We ran r²SCAN on ordered Hg0.5Mg0.5Se (space group Pmc21, orthorhombic) and found that its volume per atom is 27.9 Å³/atom.

When Cu2VS4 (space group P-42m, tetragonal) ((001) biaxial strain, ε = +0.8%) is calculated with LDA, the volume per atom is 19.2 Å³/atom.

When CaLa2AlO (space group P4/mmm, tetragonal) is calculated with PBEsol, the density of states within about 0.2 eV of the Fermi energy is 0.514 states/eV per atom, the Hill shear modulus is 41.20 GPa, the VRH-averaged elastic modulus E is 102.7 GPa, the elastic constant C11 is 139.3 GPa, the elastic constant C12 is 32.24 GPa and the elastic constant C13 is 40.98 GPa.

We ran r2SCAN+rVV10 on VWSe3Te (space group P3m1) (on the lattice of TaWSe3Te) and found that its max. atomic spin moment m_s is 1.109 μ_B.

When ordered In0.8Ga0.2As0.2Sb0.8 (space group Imm2, orthorhombic) is calculated with PBEsol, the volume per atom is 32.1 Å³/atom.

When MgPbSnS3 (space group P3m1, trigonal) is calculated with GLLB-SC, the orientationally averaged effective hole mass (harmonic average) is 0.270 m_0.

We ran r²SCAN on CrMoCo8 (space group P4/m, tetragonal) (remark: doubtful) and found that its formation energy per atom is 0.12 eV atom⁻¹.

We ran r²SCAN on B2 RbH (remark: without LO-TO splitting) and found that its highest optical phonon frequency at Γ is 400 cm⁻¹.

When MoSn2Se6 (space group C2/m, monoclinic) is calculated with r2SCAN+rVV10, the density of states within about 0.2 eV of the Fermi energy is 0.285 states/eV per atom, the spin polarisation of the electronic states near the Fermi level is 63.99 % and the max. atomic spin moment m_s is 1.602 μ_B.

We ran PBEsol on LaInS2 (space group P63/mmc) and found that its lowest zone-center optical phonon frequency (negative if imaginary) is 36.44 cm⁻¹, its mean high-frequency relative permittivity is 8.195 and its orientationally averaged refractive index in the long-wavelength limit is 2.863.

We ran GW (G0W0@HSE06) on SrMgS2O8 (space group R-3, rhombohedral) (constrained to the BaMgS2O8 lattice) and found that its calculated lowest direct bandgap is 9.262 eV.

We ran PET-OMat-S (machine-learned potential) on MgWRu2 (space group P4/mmm, tetragonal) and found that its volume per atom is 15.2 Å³/atom.

When Al3CuNi2 (space group Imma, orthorhombic) is calculated with PBEsol, the mean Ni–neighbor distance (10 nearest neighbors) is 2.456 Å.

When MoCo2NiAl2 (space group I4mm, tetragonal) is calculated with HSE06 (remark: doubtful: it relaxed to a cell whose proportions differ from the given one's by over 8%), the formation energy per atom is -0.41 eV atom⁻¹.

We ran r²SCAN on SrBi2ZrO6 (space group R3) and found that its calculated lowest direct bandgap is 3.608 eV.

We ran MN15-L on NiSn4 (space group I4/mmm, tetragonal) ((001) biaxial strain, ε = -2.4%) and found that its calculated energy gap is 0.00 eV.

We ran r2SCAN+D3(BJ) on YTiNO2 (space group I212121) and found that its m_e* is 0.80 m_0.

We ran PBEsol on L10 NiFe (ε = +3% along [100], all other strain components zero) and found that its total magnetic moment per atom is 1.63 μB/atom. When unstrained Fe0.5Ni0.5 (alloy, Fm-3m) is measured, the saturation moment per atom is 1.69 μB (experimental value quoted from Swartzendruber et al.).

We ran PBEsol on ordered Na0.5Li0.5VS2 (space group P-3m1, trigonal) (constrained to the NaLiTa2S4 lattice) and found that its calculated lowest direct bandgap is 0.728 eV.

When BaPt3Ga2 (space group P6/mmm, hexagonal) is calculated with HSEsol (remark: doubtful), the density of states within about 0.2 eV of the Fermi energy is 0.301 states/eV per atom.

When AgHgPO4 (space group Pc, monoclinic) is calculated with SevenNet-l3i5+D3(BJ) (machine-learned potential) (remark: doubtful: it relaxed to a cell whose proportions differ from the given one's by over 8%), the lowest zone-center optical phonon frequency (negative if imaginary) is 25.51 cm⁻¹.

We ran MS-PBEl on Mg2CdS2Se (space group Cmc21, orthorhombic) and found that its orientationally averaged effective hole mass (harmonic average) is 0.726 m_0.

We ran BLYP on LuCuO2 (space group R-3m, rhombohedral) and found that its m_e* is 0.59 m_0.

We ran AM05 on PbBi2HfO6 (space group R3, rhombohedral) and found that its volume per atom is 15.7 Å³/atom.

When CsBe4As3 (space group P4/mmm, tetragonal) is calculated with TPSS (remark: doubtful: it includes the strain energy of another functional's geometry), the formation energy per atom is -0.25 eV atom⁻¹.

When ScPt2Cu (space group I4/mmm, tetragonal) is calculated with PBEsol, the volume per atom is 14.9 Å³/atom.

We ran HSE06 on LiLaOS (space group P4/nmm) and found that its calculated lowest direct bandgap is 4.195 eV.

When Y3Zr2N4 (space group P-3m1, trigonal) is calculated with HSE06, the calculated energy gap is 0.00 eV.

When Zr2P2O (space group C2/m, monoclinic) ((100) biaxial strain, ε = -2%) is calculated with LDA (remark: doubtful: the result may owe much to the strain of another method's geometry), the density of states within about 0.2 eV of the Fermi energy is 0.177 states/eV per atom.

When SeOF2 (space group P21/m, monoclinic) (at 4 gigapascals) is calculated with r2SCAN+D3(BJ) (remark: without LO-TO splitting), the highest optical phonon frequency at Γ is 1031 cm⁻¹.

When GaAlS2Se (space group Cm) is calculated with LDA, the formation energy per atom is -0.86 eV atom⁻¹.

We ran SCAN on Li2YBiTe4 (space group P2/m, monoclinic) (remark: doubtful: it includes the strain energy of another functional's geometry) and found that its formation energy per atom is -0.99 eV atom⁻¹.